Calculated properties

rock-salt scandium phosphide [Fm-3m] by PBE => volume 18.8 Å³ per atom [measured: volume = 18.74 Å³/atom (diffraction)]
AlIn3 [P4/mmm] by optB86b-vdW => volume 24.3 Å³ per atom